Calculated properties

[HSEsol] Sn2PbSi (P-6m2) (remark: without LO-TO splitting): highest phonon wavenumber at q = 0 (without LO–TO splitting) = 418 cm⁻¹
[r²SCAN] monoclinic tellurium dioxide (C2, No. 5) (remark: doubtful: it relaxed to a cell whose proportions differ from the given one's by over 8%; without LO-TO splitting): highest phonon wavenumber at q = 0 (without LO–TO splitting) = 783 cm⁻¹ [experiment: TeO2 (alpha-TeO2 tetragonal, P41212): highest zone-centre phonon = 784 cm⁻¹ (single crystal, polarized Raman)]
[GGA-PBEsol] rhombohedral ordered Hg₀.₄Zn₀.₆S₀.₄Te₀.₆ (R3m, No. 160) (remark: without LO-TO splitting): highest phonon wavenumber at q = 0 (without LO–TO splitting) = 313 cm⁻¹
[r²SCAN] hexagonal strontium aluminate (P6₃22, No. 182) (remark: without LO-TO splitting): highest phonon wavenumber at q = 0 (without LO–TO splitting) = 1031 cm⁻¹
[r²SCAN] cubic ZnAu (Pm-3m, No. 221), on the lattice of AuCu (remark: without LO-TO splitting): highest phonon wavenumber at q = 0 (without LO–TO splitting) = 170 cm⁻¹
[GGA-PBEsol] tetragonal lead dioxide (I4/m, No. 87) (remark: without LO-TO splitting): highest phonon wavenumber at q = 0 (without LO–TO splitting) = 604 cm⁻¹ [experiment: PbO2 (P42/mnm): highest zone-centre phonon = 653 cm⁻¹ (Raman)]
[r2SCAN+D3(BJ)] orthorhombic LiO₂Cl (Cmcm, No. 63), at 2 GPa (remark: without LO-TO splitting): highest phonon wavenumber at q = 0 (without LO–TO splitting) = 859 cm⁻¹
[Stillinger-Weber (force field)] monoclinic ordered Cd₀.₂₅Hg₀.₂₅Zn₀.₅S (Cm, No. 8) (remark: without LO-TO splitting): highest phonon wavenumber at q = 0 (without LO–TO splitting) = 448 cm⁻¹
[r²SCAN] cubic barium magnesium tungstate (Fm-3m, No. 225), on the lattice of Ba2CdWO6 (remark: without LO-TO splitting): highest phonon wavenumber at q = 0 (without LO–TO splitting) = 750 cm⁻¹ [experiment: unstrained Ba2MgWO6 (Fm-3m): highest zone-centre phonon = 807 cm⁻¹ (300 K, Raman spectroscopy)]
[PET-OMAD-S (machine-learned potential)] monoclinic ordered Ba₀.₂₅Ca₀.₇₅ZnGe (C2/m, No. 12), -2.4% uniaxial strain along [001], other dimensions held (remark: without LO-TO splitting): highest phonon wavenumber at q = 0 (without LO–TO splitting) = 251 cm⁻¹
[PET-MAD-S 1.6 (machine-learned potential)] tetragonal K₂GeCl₆ (I4/m, No. 87) (remark: without LO-TO splitting): highest phonon wavenumber at q = 0 (without LO–TO splitting) = 309 cm⁻¹
[GGA-PBEsol] orthorhombic In₃Cd₂NaBa₆ (Immm, No. 71), +1% biaxial strain in the (010) plane (remark: without LO-TO splitting): highest phonon wavenumber at q = 0 (without LO–TO splitting) = 129 cm⁻¹